Computed values

Formula, Symmetry, System, Theory, Remark, Result, experiment
SnPSe3, Pc, "Ge substituting for P (site 1 of 2), 1 in 8", hybrid DFT (HSE06), doubtful: this method may have relaxed the cell to another structure than the given one, calculated largest spacing between adjacent energy levels near the Fermi level 2.152 eV; calculated energy gap between occupied and unoccupied states 0.000 eV, undoped SnPSe3 (Pc): band gap 2.0 eV (77 K)
RhIrB2O6, R-3, "Pt_Ir, 1 in 4", BLYP, -, calculated largest spacing between adjacent energy levels near the Fermi level 0.733 eV; calculated energy gap between occupied and unoccupied states 0.000 eV, -
SeO2, Pmc21, -, hybrid DFT (HSE06), -, calculated largest spacing between adjacent energy levels near the Fermi level 4.777 eV; calculated energy gap between occupied and unoccupied states 4.777 eV, -
CaInAlF6, P312, "Cu_Ca, 1 in 6", HSEsol, doubtful, calculated largest spacing between adjacent energy levels near the Fermi level 2.900 eV, -
In3GaAl4As8, Pm, "Ge substituting for As (site 6 of 8), 1 in 16", hybrid DFT (HSE06), -, calculated largest spacing between adjacent energy levels near the Fermi level 1.352 eV; calculated energy gap between occupied and unoccupied states 0.000 eV, -
beta-B3Si, -, "S_B (site 2 of 4), 1 in 48", DFT (r2SCAN), -, calculated largest spacing between adjacent energy levels near the Fermi level 0.726 eV; calculated energy gap between occupied and unoccupied states 0.000 eV, undoped B3Si (Imma): band gap 2.0 eV (diffuse reflectance)
CaSb2S4, P1, -, HISS, -, calculated largest spacing between adjacent energy levels near the Fermi level 2.668 eV; calculated energy gap between occupied and unoccupied states 2.668 eV, -
GaB2P2Sb, P3m1, "neutral V_Ga, 24-atom cell", hybrid DFT (HSE06), -, calculated largest spacing between adjacent energy levels near the Fermi level 0.382 eV; calculated energy gap between occupied and unoccupied states 0.000 eV, -
NbMoS3Se, -, two-dimensional crystal, mTASK, -, calculated largest spacing between adjacent energy levels near the Fermi level 1.200 eV; calculated energy gap between occupied and unoccupied states 0.000 eV, -
CsKSeF6, P312, -, MGGAC, -, calculated largest spacing between adjacent energy levels near the Fermi level 5.120 eV; calculated energy gap between occupied and unoccupied states 5.120 eV, -
chalcopyrite MgGeP2, -, "Be_Ge, 1 in 8", MGGAC, -, calculated largest spacing between adjacent energy levels near the Fermi level 2.085 eV; calculated energy gap between occupied and unoccupied states 0.000 eV, "undoped MgGeP2 (sphalerite, F-43m): band gap 2.0 eV"
ordered CsNa1.5Li0.5As, Pm, -, r²SCAN+rVV10, -, calculated largest spacing between adjacent energy levels near the Fermi level 0.718 eV; calculated energy gap between occupied and unoccupied states 0.718 eV, -
tetragonal YNbO4, -, "Bi_Nb, 10% Bi", DFT (r2SCAN), -, calculated largest spacing between adjacent energy levels near the Fermi level 2.401 eV; calculated energy gap between occupied and unoccupied states 2.401 eV, "undoped YNbO4 (monoclinic fergusonite, C2/c): band gap 4.56 eV (powder, 300 K, diffuse reflectance)"
ordered In0.5Al0.5P0.75As0.25, Fmm2, "neutral As_In, 32-atom cell", hybrid DFT (HSE06), -, calculated largest spacing between adjacent energy levels near the Fermi level 0.730 eV; calculated energy gap between occupied and unoccupied states 0.730 eV, -
VFe2Ga, Fm-3m, -, hybrid DFT (HSE06), -, calculated largest spacing between adjacent energy levels near the Fermi level 1.056 eV; calculated energy gap between occupied and unoccupied states 1.056 eV, -
MgZn2S2Se, Cm, -, evGW@r²SCAN, -, calculated largest spacing between adjacent energy levels near the Fermi level 3.880 eV; calculated energy gap between occupied and unoccupied states 3.880 eV, -
MgBeSe2, Cm, -, PBEsol0, -, calculated largest spacing between adjacent energy levels near the Fermi level 4.291 eV; calculated energy gap between occupied and unoccupied states 4.291 eV, -
K2FeC4O4, Fddd, "Re_Fe, 1 in 4", GW (G0W0@r²SCAN), -, calculated largest spacing between adjacent energy levels near the Fermi level 2.239 eV; calculated energy gap between occupied and unoccupied states 2.068 eV, -
Se2S, P21, -, MVS, -, calculated largest spacing between adjacent energy levels near the Fermi level 1.991 eV; calculated energy gap between occupied and unoccupied states 1.991 eV, -
K2TlGaF6, R-3, "Se_F, 1 in 18", TPSSh, -, calculated largest spacing between adjacent energy levels near the Fermi level 3.213 eV; calculated energy gap between occupied and unoccupied states 1.030 eV; net magnetic moment of the simulation cell (spin only) 1 μ_B; maximum local spin moment 0.410 μ_B, -
Ag5PO4Se, P4/nmm, -, DFT (r2SCAN), -, calculated largest spacing between adjacent energy levels near the Fermi level 0.616 eV; calculated energy gap between occupied and unoccupied states 0.616 eV, -
NiPtO3, R-3, "F_O, 1 in 24", r²SCAN0, not the ground state; doubtful, calculated largest spacing between adjacent energy levels near the Fermi level 3.619 eV; calculated energy gap between occupied and unoccupied states 3.619 eV; net magnetic moment of the simulation cell (spin only) 15 μ_B, -
MgCdZnS3, Cm, "Ga_Cd, 16.7% Ga", DFT (PBEsol), "doubtful: the moment doesn't fit the electron count, so bands are partly filled on this k-mesh", calculated largest spacing between adjacent energy levels near the Fermi level 1.707 eV; calculated energy gap between occupied and unoccupied states 0.000 eV, -
Ti2Pd2AlSb, I-42d, -, hybrid DFT (HSE06), -, calculated largest spacing between adjacent energy levels near the Fermi level 0.876 eV; calculated energy gap between occupied and unoccupied states 0.876 eV, -
B5N2PAs2, Cm, -, GW (G0W0@r²SCAN), -, calculated largest spacing between adjacent energy levels near the Fermi level 1.468 eV; calculated energy gap between occupied and unoccupied states 1.468 eV, -
Rb2NaInI4, P2/m, "Zn_In, 1 in 4", hybrid DFT (HSE06), -, calculated largest spacing between adjacent energy levels near the Fermi level 1.277 eV; calculated energy gap between occupied and unoccupied states 1.093 eV; net magnetic moment of the simulation cell (spin only) 1 μ_B; maximum local spin moment 0.557 μ_B, -
rutile-type ZrO2, -, "neutral O_i, 24-atom cell", PBE0@PBE, -, calculated largest spacing between adjacent energy levels near the Fermi level 6.405 eV; calculated energy gap between occupied and unoccupied states 6.405 eV, undoped ZrO2 (phase not stated): band gap 5.8 eV
HgZn5S5Se, P3m1, "P_S (site 5 of 5), 1 in 20", DFT (r2SCAN), -, calculated largest spacing between adjacent energy levels near the Fermi level 1.397 eV; calculated energy gap between occupied and unoccupied states 0.000 eV, -
Sr2ScNbO6, C2/m, "F substituting for O (5-fold site), 1 in 24", hybrid DFT (HSE06), -, calculated largest spacing between adjacent energy levels near the Fermi level 4.420 eV; calculated energy gap between occupied and unoccupied states 0.000 eV, -
ordered Al0.75Ga0.25Sb0.75As0.25, R3m, "neutral V_Ga, 32-atom cell", DFT (r2SCAN), "doubtful: the moment doesn't fit the electron count, so bands are partly filled on this k-mesh", calculated largest spacing between adjacent energy levels near the Fermi level 0.406 eV; calculated energy gap between occupied and unoccupied states 0.000 eV, -
ordered GeS0.5Se1.5, Cm, "Te_Se (site 3 of 3), 8.33% Te", DD-RSH-CAM+SOC, -, calculated largest spacing between adjacent energy levels near the Fermi level 2.382 eV; calculated energy gap between occupied and unoccupied states 2.382 eV, -
Ba2LaTaO6, R-3, "Hf_Ba, 25% Hf", GW (G0W0@r²SCAN), -, calculated largest spacing between adjacent energy levels near the Fermi level 3.244 eV; calculated energy gap between occupied and unoccupied states 1.264 eV, -